First-principles data

[r2SCANh] Cl₆Mg₂Sr (P3̄1m): calculated minimum direct band gap = 7.02 eV, density = 2.55 g/cm^3
[HSE] Bi₂CsS₄Tl (Pm): calculated minimum direct band gap = 1.71 eV, calculated band gap with SOC = 1.11 eV
[HSE] Ba₂BiS₄Tl (Cmmm): calculated minimum direct band gap = 1.58 eV
[HSE] S₃SbSc (Pnma): calculated minimum direct band gap = 2.25 eV
[HSE] CsF₃Ra (R3c): calculated minimum direct band gap = 7.02 eV
[r²SCAN] AgGaGeSe₄ (I4̄): calculated minimum direct band gap = 0.76 eV [expt.: Ag0.5Ga0.5Ge0.5Se2 (alloy, I-42d): band gap 1.86 eV]
[HSE] Ba2ZnTeO6 (Fm-3m): calculated minimum direct band gap = 2.75 eV, density = 6.93 g/cm^3
[HSE] Br₂Cl₂CuGa (C2): calculated minimum direct band gap = 3.60 eV
[HSE] InNaSeTe (I2₁2₁2₁): calculated minimum direct band gap = 2.22 eV
[r²SCAN] AlF₃O₃W (R3): calculated minimum direct band gap = 4.43 eV
[HSE] Nowotny–Juza AsLiMg: calculated minimum direct band gap = 2.50 eV
[HSE] AsIrSn (P2₁/c): calculated minimum direct band gap = 0.37 eV, calculated band gap with SOC = 0.25 eV, density = 11.22 g/cm^3
[HSE] F₄FeITl₂ (Amm2): calculated minimum direct band gap = 1.39 eV
[HSE] BiF₆NaRb₂ (P2₁/c): calculated minimum direct band gap = 6.51 eV
[HSE] zinc monosulfide (ZnS) (P4₂/mnm): calculated minimum direct band gap = 3.42 eV, density = 3.85 g/cm^3, energy above the convex hull of competing phases = 44 meV atom⁻¹ [expt.: ZnS (sphalerite, F-43m): band gap 3.6 eV (at Γ); ZnS (wurtzite, P63mc): density 4.1 g/cm³ (300 K)]
[HSE] 2H-WSe2 (P63/mmc): calculated minimum direct band gap = 1.93 eV [expt.: smallest direct gap 1.71 eV (2H, 77 K, A exciton transition energy, exciton binding not added)]
[HSE] trisodium yttrium hexafluoride (Na₃YF₆) (P1̄): calculated minimum direct band gap = 8.90 eV
[HSE] Li₂SrTe₂ (P3̄m1): calculated minimum direct band gap = 3.80 eV, density = 4.13 g/cm^3, energy above the convex hull of competing phases = 3 meV atom⁻¹
[HSE] C₂CoNaO₆ (P3̄1c): calculated minimum direct band gap = 4.28 eV
[r²SCAN] Na2HfF6 (C2/c): calculated minimum direct band gap = 7.24 eV
[HSE] I₄NaY (P2/m): calculated minimum direct band gap = 3.24 eV, calculated band gap with SOC = 2.88 eV
[r2SCANh] Ge₂P₃Sb (Pnma): calculated minimum direct band gap = 2.07 eV, density = 3.99 g/cm^3
[HSE] Ruddlesden–Popper O₇Sr₃Ti₂: calculated minimum direct band gap = 3.73 eV
[HSE] sodium azide (NaN₃) (Pmmn): calculated minimum direct band gap = 5.83 eV, density = 1.92 g/cm^3, energy above the convex hull of competing phases = 18 meV atom⁻¹ [expt.: NaN3 (F5_1, trigonal, R-3m): density 1.846 g/cm³]